{"compound": "CoRhNiAl3", "space_group": "P3m1", "system": "on the lattice of IrRhNiAl3", "method": "PBE", "calculated energy gap [eV]": 0.0}
{"compound": "GaBa6N5", "space_group": "P63/mcm, hexagonal", "method": "PBE", "isotropic shear modulus μ (Hill approximation) [GPa]": 12.96, "isotropic Young's modulus in the Voigt–Reuss–Hill (VRH) scheme [GPa]": 35.83, "C11 [GPa]": 80.85, "C12 [GPa]": 47.83, "C13 [GPa]": 25.30, "C33 [GPa]": 99.98}
{"compound": "W2Zr3HfN6", "space_group": "P-3m1, trigonal", "method": "MACE-MPA-0 (machine-learned potential)", "C44 [GPa]": 89.18, "Voigt-Reuss-Hill Poisson ratio ν_VRH": 0.326, "vL (polycrystal) [km s⁻¹]": 6.051, "shear sound speed (polycrystalline) [km s⁻¹]": 3.074, "Debye temperature derived from elastic moduli [K]": 452.8}
{"compound": "TiSi3O8", "space_group": "R3m", "system": "+2.25% shear strain between [0001] and [1-100]", "method": "rigid-ion Morse (force field)", "strain energy [meV atom⁻¹]": -0.149, "shearing stress (τ) [GPa]": 0.891}
{"compound": "Cu5AuCl6", "space_group": "R3, rhombohedral", "method": "PET-OMat-S (machine-learned potential)", "lowest zone-centre optic mode frequency (negative when imaginary) [1/cm]": -42.79}
{"compound": "PtRu5NbTa", "space_group": "Pmm2, orthorhombic", "system": "biaxially strained by -3% in the (001) plane", "method": "PBE", "density of states within about 0.2 eV of the Fermi energy [states/eV per atom]": 0.994, "strain energy [meV atom⁻¹]": 36.37, "⟨σ∥⟩ (tension positive) [GPa]": -12.45}
{"compound": "GaIn2As3", "space_group": "I-4m2, tetragonal", "system": "biaxially strained by +1.2% in the (001) plane", "method": "PBE+D4", "average volume per atom [Å³/atom]": 27}
{"compound": "In2Ga2AlP5", "space_group": "R3m", "method": "RPBE", "conduction-band effective mass [mₑ]": 0.13}
{"compound": "VMo2WTe8", "space_group": "Pm, monoclinic", "method": "PBE+D3(BJ)", "average volume per atom [Å³/atom]": 24}
{"compound": "HfTiN", "space_group": "Pmn21", "system": "+0.8% uniaxial strain along [010]", "method": "LDA", "density of states within about 0.2 eV of the Fermi energy [states/eV per atom]": 0.479}
{"compound": "HgBaAsF", "space_group": "P4/nmm, tetragonal", "method": "SevenNet-l3i5+D3(BJ) (machine-learned potential)", "bulk modulus [GPa]": 50}
{"compound": "Ti2SiGe", "space_group": "P-6m2, hexagonal", "method": "r²SCAN", "lowest zone-centre optic mode frequency (negative when imaginary) [1/cm]": 184.3}
{"compound": "Zn3InAlO6", "space_group": "R3m", "method": "HSE06+D3(BJ)", "calculated energy gap [eV]": 3.1}
{"compound": "brookite (titanium dioxide)", "system": "biaxially strained by +1.6% in the (010) plane", "method": "GFN1-xTB (tight binding)", "calculated direct band gap [eV]": 2.138, "observed": "unstrained TiO2 (brookite, Pbca): band gap 3.0 eV"}
{"compound": "lithium manganese(III) oxide", "space_group": "P2/c, monoclinic", "system": "under 6 GPa pressure", "method": "PBE0", "maximum spin magnetic moment on a single atom [μB]": 3.678, "observed": "LiMnO2 (Pmmn) at ambient pressure: ordered moment 3.69 μB (for Mn, 11 K, neutron powder diffraction)"}
{"compound": "manganese", "space_group": "Fm-3m, cubic", "method": "rSCAN", "remark": "doubtful", "density of states within about 0.2 eV of the Fermi energy [states/eV per atom]": 1.390, "average vF [10⁵ m/s]": 4.117}
{"compound": "Ta3NbAs3P", "space_group": "C2", "method": "PBE", "minimum distance from As to its nearest neighbors [Å]": 2.601, "largest As–ligand distance in the first coordination shell [Å]": 2.643}
{"compound": "AlIn4P5", "space_group": "R3m, rhombohedral", "method": "r²SCAN", "ρ [g/cm³]": 4.324, "avg. NN distance rNN [Å]": 2.493, "a [Å]": 4.113, "lattice constant c [Å]": 50.42, "average distance from the P site to its 4 nearest neighbors [Å]": 2.520}
{"compound": "GaInPAs", "space_group": "R3m, rhombohedral", "method": "LDA", "ΔHf [eV per atom]": -0.2}
{"compound": "Ti3Hf", "space_group": "P4/mmm, tetragonal", "method": "BLYP", "average volume per atom [Å³/atom]": 19}
{"compound": "ReSn2Ti2Se10", "system": "freestanding sheet", "method": "LDA", "net spin moment [μB per atom]": 0.0}
{"compound": "In2AsN", "space_group": "Cm, monoclinic", "method": "PBEsol", "average volume per atom [Å³/atom]": 21}
{"compound": "Fe4SrCsAs4", "space_group": "C2/m, monoclinic", "method": "SevenNet-l3i5 (machine-learned potential)", "ΔHf [eV per atom]": -0.4}
{"compound": "Al4Ni2PtCo", "space_group": "I4/mmm, tetragonal", "method": "PBE", "ΔHf [eV per atom]": -0.7}
{"compound": "WTaSe4", "system": "freestanding sheet", "method": "PBE", "work function φ [eV]": 5.3}
{"compound": "Sr2RuNbO6", "space_group": "I4/m", "system": "-3% uniaxial strain along [110], other dimensions held", "method": "PBEsol", "avg. NN distance rNN [Å]": 2.080, "minimum distance from Sr to its nearest neighbors [Å]": 2.579, "largest Sr–ligand distance in the first coordination shell [Å]": 3.020}
{"compound": "Sn2Au2PdSb", "space_group": "P-4m2, tetragonal", "method": "LDA+SOC", "density of states within about 0.2 eV of the Fermi energy [states/eV per atom]": 0.413}
{"compound": "tetragonal pentamolybdenum trisilicide", "space_group": "I4/mcm, tetragonal", "system": "biaxially strained by +4.5% in the (110) plane", "method": "PET-OMat-S (machine-learned potential)", "average volume per atom [Å³/atom]": 15, "observed": "unstrained Mo5Si3 (I4/mcm): volume 14.17 Å³/atom (diffraction)"}
{"compound": "Al3SbAs2", "space_group": "P3m1", "system": "-1.5% biaxial strain in the (0001) plane", "method": "GLLB-SC", "conduction-band effective mass [mₑ]": 0.34}
{"compound": "cubic lanthanum scandate", "method": "HSEsol", "calculated energy gap [eV]": 4.1, "observed": "LaScO3 (Pnma): band gap 6.0 eV (onset of optical conductivity)"}
{"compound": "AlIn2As3", "space_group": "I-4m2, tetragonal", "method": "r²SCAN", "isotropic shear modulus μ (Hill approximation) [GPa]": 33.43, "isotropic Young's modulus in the Voigt–Reuss–Hill (VRH) scheme [GPa]": 85.40, "C11 [GPa]": 116.8, "C12 [GPa]": 27.52, "C13 [GPa]": 48.73}
{"compound": "Ge3Si3N8", "space_group": "Pm, monoclinic", "system": "biaxially strained by +1.2% in the (100) plane", "method": "PBE+D3(BJ)", "conduction-band effective mass [mₑ]": 0.38}